Calculated properties

Within revPBE0, As2Mg2Zn [No. 72] (-1.5% uniaxial strain along [001]) is found to have a computed direct gap Eg,dir of 1.189 eV. Within HSE06+D3(BJ), C7H4NiO2S7 [No. 15] (at 4 GPa) is found to have a computed direct gap Eg,dir of 0.716 eV and a hole effective mass (harmonic mean over directions) of 2.935 m₀. PbZn2S3 [P3m1] was studied in HSE06, where its computed direct gap Eg,dir equals 2.074 eV and its hole effective mass (harmonic mean over directions) equals 0.594 m₀. Within DD-r2SCANH, C9H5F3MoO3 [P1] (at 8 GPa) is found to have a computed direct gap Eg,dir of 5.504 eV. LaTaO4 [Pbca] (+2.4% biaxial strain in the (001) plane, other dimensions held) was studied in DD-r2SCANH, where its computed direct gap Eg,dir equals 5.324 eV. Within N12-SX, Tl3AgH4 [Imm2] (on the lattice of Cs3AgH4) is found to have a computed direct gap Eg,dir of 2.059 eV and a hole effective mass (harmonic mean over directions) of 0.542 m₀. Measurements on unstrained CuNbO3 (C2/m) find a smallest direct gap of 2.09 eV (powder, diffuse reflectance). Within HSE06, CuNbO3 [P21/c] (+1.6% biaxial strain in the (100) plane) is found to have a computed direct gap Eg,dir of 1.850 eV and a median optical transition energy of 5.986 eV. Within HSE06, Cd2Pb3S3Se2 [R-3m] is found to have a computed direct gap Eg,dir of 1.304 eV and a median optical transition energy of 3.791 eV.